DFT results

When the (100) facet of tetragonal tin oxide (SnO<sub>2</sub>) (space group I4/m, No. 87) (10.8 Å thick film) is calculated with PBE+D3 (remark: doubtful: it includes the strain energy of another functional's geometry), the surface energy is 0.9 J/m².

We ran RPBE on the (010) surface of VPtNi (space group Imm2) (7.3 Å film) and found that its work function is 4.1 eV.

When orthorhombic ordered In<sub>0.8</sub>Ga<sub>0.2</sub>P<sub>0.2</sub>As<sub>0.8</sub> (space group Imm2, No. 44) is calculated with PBEsol, the volume is 26 Å³ per atom.

When MgZnSn2O6 (space group Pmc21) is calculated with PBE, the formation energy is -1.8 eV per atom.

We ran rigid-ion Morse (force field) on a (11-20)-oriented rhombohedral ordered Mg<sub>0.5</sub>Zn<sub>0.5</sub>O surface (space group R3m, No. 160) (9.7 Å thick film) and found that its surface energy is 1.3 J/m².

In experiments on undoped AlN (P63mc), the band gap is 6.1 eV (direct). We ran TPSS on Sn substituting for Al in wurtzite AlN (space group P63mc) (1 in 24) and found that its computed widest gap near the Fermi level is 3.083 eV and its computed gap between filled and empty levels is 0.000 eV.

We ran PBE on orthorhombic Sr-Ag-Hg compound SrAg<sub>2</sub>Hg (space group Cmcm, No. 63) and found that its bulk modulus is 44 GPa.

When neutral V<sub>H</sub> in rhombohedral NaH<sub>6</sub>Al<sub>3</sub>Se<sub>2</sub>O<sub>14</sub> (space group R-3m, No. 166) (26-atom supercell, referenced to the pure elements) is calculated with PBEsol, the formation energy is 3.2 eV.

We ran PBEsol on neutral Ca<sub>Al</sub> in cubic Laves phase CaAl<sub>2</sub> (simulation box of 24 atoms) and found that its mean outward shift of the defect site's first shell of neighbours is 0.121 Å and its largest shift of a host atom is 0.122 Å.

When SiCO4 (space group C2221) is calculated with PBEsol, the lattice constant a is 6.263 Å, the lattice constant b is 6.266 Å and the lattice constant c is 6.236 Å.

We ran PBEsol on neutral V<sub>Na</sub> in tetragonal sodium aluminum silicide (NaAlSi) (space group P4/nmm, No. 129) (24-atom supercell, referenced to the pure elements) and found that its formation energy is 1.1 eV.

Measurements on BiSI (Pnma) find a formation enthalpy of -116.3 kJ/mol (powder, 298 K, decomposition pressure measurements). We ran LDA on demicheleite-(I) (BiSI) and found that its formation energy is -0.6 eV per atom.